Calculated properties

InScYN₃ (#12) by PET-MAD-S 1.6 (machine-learned potential) (remark: without LO-TO splitting) → highest zone-center phonon 624 cm⁻¹
arsenic triselenide, freestanding sheet, -0.8% uniaxial strain along a shortest lattice vector by PBE → calculated smallest direct gap 1.792 eV
rhombohedral lanthanum ferrite by r2SCAN → magnetic moment 0.00 μB per atom; vs measured: LaFeO3 (orthorhombic perovskite, Pnma): saturation moment per atom 0.0088 μB (single crystal, in a saturating field, weak ferromagnetic moment of canted antiferromagnet)
SnPbSc₂O₆ (#146) by PBEsol → lattice constant a 5.535 Å, lattice constant c 14.67 Å, density 6.550 g/cm³, mean distance to the nearest neighbour 2.098 Å, shortest distance from Sc to its first shell of neighbours 2.035 Å, longest distance from Sc to its first shell of neighbours 2.230 Å
CoNaSiO₄ (#62) by r2SCAN → largest spin moment on one atom 3.030 μB
AlGa₂InSb₄ (#160), -3% biaxial strain in the (0001) plane by PBEsol → calculated band gap 0.00 eV
NiPt₄Mo₂Si₅ (#6), -1% uniaxial strain along [001] by PBEsol → volume 14.4 Å³ per atom
In₂PO₅ (#2) by PBEsol → volume 12.5 Å³ per atom; vs measured: volume 12.28 Å³/atom (diffraction)
Ir5B4 (P63/mmc), +1% biaxial strain in the (0001) plane by PBEsol → lattice constant a 3.544 Å, lattice constant c 18.31 Å, density 16.75 g/cm³, mean distance to the nearest neighbour 2.142 Å, shortest distance from B to its first shell of neighbours 2.055 Å, longest distance from B to its first shell of neighbours 2.429 Å
Cd₂ZnSe₂Te (#156) by PET-OMAD-S (machine-learned potential) → formation energy -0.52 eV per atom
AgNb₂LiO₆ (#155), +2% uniaxial strain along [0001] by GLLB-SC → calculated band gap 3.38 eV
CuAu-ordered Ga₂AsP, -3% biaxial strain in the (001) plane by PW91 → calculated smallest direct gap 0.914 eV; vs measured: GaP0.5As0.5 (alloy, F-43m): smallest direct gap 2.04 eV (polycrystal, 1e+17 carriers per cm³, 300 K, electroreflectance)
GaIn₄ScN₆ (#12), -1.6% biaxial strain in the (001) plane by PBEsol → volume 11.7 Å³ per atom
platinum by SCAN → volume 14.8 Å³ per atom; vs measured: volume 15.09 Å³/atom (diffraction)
WSeTe (#186) by rVV10 → calculated smallest direct gap 1.204 eV
C54 TiSi2 (Fddd), +1.5% uniaxial strain along [100], other dimensions held by PBE → mean distance to the nearest neighbour 2.555 Å, shortest distance from Ti to its first shell of neighbours 2.570 Å, longest distance from Ti to its first shell of neighbours 2.788 Å
WTiNb₂O₈ (#8) by PBEsol → density of states within about 0.4 eV of the Fermi level 0.325 states/eV per atom
cadmium chloride (#166) by r²SCAN+rVV10 → volume 24.6 Å³ per atom; vs measured: volume 24.94 Å³/atom (diffraction)
ZrNbN2 (P4/mmm), +1% uniaxial strain along [001] by rev-vdW-DF2 → density of states within about 0.2 eV of the Fermi level 0.449 states/eV per atom, energy relative to the unstrained cell 1.658 meV/atom, uniaxial stress, positive in tension 5.261 GPa
AlGa₃P₂Sb₂ (#25), on the lattice of Ga3AlAs2Sb2 by PBE → calculated band gap 0.00 eV
half-Heusler CuMgSb, +1.5% biaxial strain in the (001) plane by AM05 → lowest optical phonon at the zone centre (negative if imaginary) 161.1 cm⁻¹
Cd₄SrS₅ (#166) by PBEsol → volume 21.0 Å³ per atom
Zn₃Sn₂O₅ (#44) by SevenNet-l3i5 (machine-learned potential) → lowest optical phonon at the zone centre (negative if imaginary) 44.52 cm⁻¹
SnSiO4 (C2) by revPBE → calculated band gap 3.05 eV
ZnMg₃S₂Se₂ (#156) by MACE-MPA-0 (machine-learned potential) → volume 24.4 Å³ per atom
TaTi2SnSe8 (P2/m) by PBE+D3(BJ) → lattice constant a 6.418 Å, lattice constant b 3.558 Å, lattice constant c 11.81 Å, density 6.326 g/cm³, mean distance to the nearest neighbour 2.585 Å, β of the conventional cell 90.42 °
TiNbHfN₃ (#156) by PET-OMat-S (machine-learned potential) (remark: without LO-TO splitting) → highest zone-center phonon 538 cm⁻¹
AlIn₃N₄ (#6), -2% uniaxial strain along [100] by PBEsol → electron effective mass 0.08 electron masses
Ti₇CoK₃O₁₇ (#8) by PBE+U → formation energy -3.11 eV per atom
NaLiSbNbO₆ (#146) by r2SCAN → calculated smallest direct gap 3.710 eV
nickel selenide (#129), on the lattice of CuSe by optB88-vdW → density of states within about 0.2 eV of the Fermi level 1.376 states/eV per atom, mean Fermi velocity 2.825 10⁵ m/s
niobium pentoxide (#11) by CHGNet 0.3.0+D3(BJ) (machine-learned potential) → lowest optical phonon at the zone centre (negative if imaginary) 84.71 cm⁻¹